Calculated properties

| crystal | symmetry | system | method | result | measured |
|---|---|---|---|---|---|
| SnAlBeP₃ | Imm2, no. 44 | - | DFT (r2SCAN) | calculated smallest direct gap 1.70 eV | - |
| NbC6 | R-3m | - | DFT (r2SCAN) | ρ 4.91 g/cm3; E_hull (compound itself excluded from the hull) 868 meV per atom; cohesive energy per atom 6.76 eV per atom; D(E_F) 0.16 per eV per atom | - |
| HgAs₂ | P4₃2₁2, no. 96 | - | DFT (r2SCAN) | formation energy 0.0 eV per atom | - |
| GaAlTeO6 | Cmmm | - | hybrid DFT (HSE06) | calculated energy band gap 3.8 eV | - |
| CuRhDy₂(331) surface | Fm3̄m, no. 225 | - | DFT (r2SCAN) | surface energy per unit area 1.2 J/m^2 | - |
| NiSc₂As₂ | P6₃mc, no. 186 | spin-unpolarized | DFT (r2SCAN) | calculated energy band gap 0.0 eV | - |
| ZrSc₃N₃(001) surface | Cm, no. 8 | - | DFT (r2SCAN) | surface energy per unit area 1.7 J/m^2 | - |
| AlGaNb₂Ti₄H₂ | C2, no. 5 | spin-orbit: if heavy | linear response in r2SCAN | electron-phonon coupling constant 0.53 | - |
| Ge2TeSe | R-3m | - | DFT (r2SCAN) | ρ 5.99 g/cm3; E_hull (compound itself excluded from the hull) 97 meV per atom; cohesive energy per atom 3.19 eV per atom | - |
| ZnBPO | R3m, no. 160 | - | DFT (r2SCAN) | formation energy -1.0 eV per atom | - |
| ZrHf₇O₁₆(113̄) surface | P1̄, no. 2 | - | DFT (r2SCAN) | ionization potential 6.8 eV | - |
| Mo₃Ta(112) surface | Immm, no. 71 | - | DFT (r2SCAN) | surface energy per unit area 3.0 J/m^2 | - |
| SnInAuTe₄ | I4̄, no. 82 | - | DFT (r2SCAN) | calculated energy band gap 0.5 eV | - |
| Zr₃Se₄ | Cmmm, no. 65 | - | r2SCAN, from the optical spectrum | Drude plasma frequency 4.55 eV | - |
| Sn₂Ge | Cmcm, no. 63 | temperature: 300 | Boltzmann equation in PET-MAD, on a structure that the potential relaxed and DFT didn't | off-diagonal fraction κ_OD/κ_L at 300 K (phonon Boltzmann transport, MLFF) 1.19 %; fractional four-phonon scattering rate Γ_4/Γ_tot of heat-carrying phonons at 300 K from the Boltzmann transport equation (BTE) using an ML interatomic potential 14.5 %; MLIP-BTE mean free path Λ_50 at 50% thermal conductivity accumulation at 300 K 177.4 nm; phonon thermal conductivity along a at 300 K from the BTE with MLIP force constants 8.21 W m⁻¹ K⁻¹; κ_L along b at 300 K (BTE, MLIP) 8.14 W m⁻¹ K⁻¹; c-axis lattice thermal conductivity at 300 K from the Boltzmann transport equation with a machine-learned potential 5.17 W m⁻¹ K⁻¹ | - |
| ZrS2 | P-3m1 | - | vdW-DF-cx | ρ 3.89 g/cm3; E_hull (compound itself excluded from the hull) -34 meV per atom | density 3.87 g/cm³ (C6 (CdI2 type), 298 K) |
| osmium diantimonide | Pnnm, no. 58 | - | Boltzmann equation in r2SCAN | proportion of κ_L due to wave-like phonon tunnelling at 300 K (Boltzmann equation, r2SCAN) 0.31 %; κ_ph anisotropy ratio (max/min, 300 K, r2SCAN-BTE) 1.10; lowest principal lattice thermal conductivity at 300 K from the phonon Boltzmann equation with r2SCAN force constants 24.55 W m⁻¹ K⁻¹; mean phonon Γ/ω (r2SCAN, 300 K) 0.3 %; Tr(κ_L)/3 at 300 K from DFT (r2SCAN) and the Boltzmann transport equation 25.49 W m⁻¹ K⁻¹ | - |
| Sn₂₁Au₂₁Pt₄Sc₂₅Sb₄ | R3m, no. 160 | - | r2SCAN+rVV10 | bulk modulus B 107 GPa | - |
| Be₃SeS₂ | Cc, no. 9 | - | hybrid DFT (HSE06) | formation energy -1.1 eV per atom | - |
| AgYO₂ | P2₁/c, no. 14 | - | DFT (r2SCAN) | κ_L along a at 300 K (BTE, r2SCAN) 3.13 W m⁻¹ K⁻¹; κ_ph(300 K) parallel to b from the Peierls–Boltzmann equation at the r²SCAN level 4.28 W m⁻¹ K⁻¹; c-axis κ_lat at 300 K from first-principles Boltzmann transport (r²SCAN) 2.92 W m⁻¹ K⁻¹; phonon mean-free-path at a normalised accumulated thermal conductivity of 0.5 at 300 K (Peierls–Boltzmann equation, r²SCAN) 25.6 nm; κ_L (avg., isotopically pure, 300 K, r2SCAN-BTE) 3.75 W m⁻¹ K⁻¹; four-phonon contribution to the total scattering rate of heat-carrying phonons at 300 K (BTE, r2SCAN) 11.5 % | - |
| MoZn₂CuO₄ | P3̄m1, no. 164 | temperature: 300 | Boltzmann equation in PET-OMat, on a structure that the potential relaxed and DFT didn't | off-diagonal fraction κ_OD/κ_L at 300 K (phonon Boltzmann transport, MLFF) 0.45 %; fractional four-phonon scattering rate Γ_4/Γ_tot of heat-carrying phonons at 300 K from the Boltzmann transport equation (BTE) using an ML interatomic potential 9.3 %; MLIP-BTE mean free path Λ_50 at 50% thermal conductivity accumulation at 300 K 88.9 nm; phonon thermal conductivity along a at 300 K from the BTE with MLIP force constants 32.19 W m⁻¹ K⁻¹; κ_L along b at 300 K (BTE, MLIP) 32.19 W m⁻¹ K⁻¹; c-axis lattice thermal conductivity at 300 K from the Boltzmann transport equation with a machine-learned potential 17.44 W m⁻¹ K⁻¹ | - |
| CsTa(BO3)2 | R-3m | - | DFT (r2SCAN) | cell volume per atom 14 Å³ per atom | CsTa(BO3)2 (Pmn21): volume 14.41 Å³/atom (diffraction) |
| Co₄Si₇P | P4̄3m, no. 215 | spin-orbit: if heavy | DFT (r2SCAN) | ρ_ph(300 K) along the best-conducting direction (r2SCAN, SOC-corrected where applicable) 10.43 μΩ-cm; maximum-to-minimum directional resistivity ratio from r2SCAN with any spin-orbit coupling correction 1.00; electrical resistivity due to phonon scattering at 77 K in the Ziman approximation, using r2SCAN with any correction for spin-orbit interaction 0.91 μΩ-cm; temperature coefficient of the phonon-limited resistivity at 300 K (r2SCAN, with any spin-orbit correction) 0.419 % per K; electron Drude lifetime τ_D at T = 300 K from r2SCAN, with spin–orbit correction if any 14.9 fs; ħω_p (r2SCAN, incl. any SOC correction) 5.61 eV | - |
| IrRe₇ | Pmma, no. 51 | - | DFT (r2SCAN) | bulk modulus B 392 GPa | - |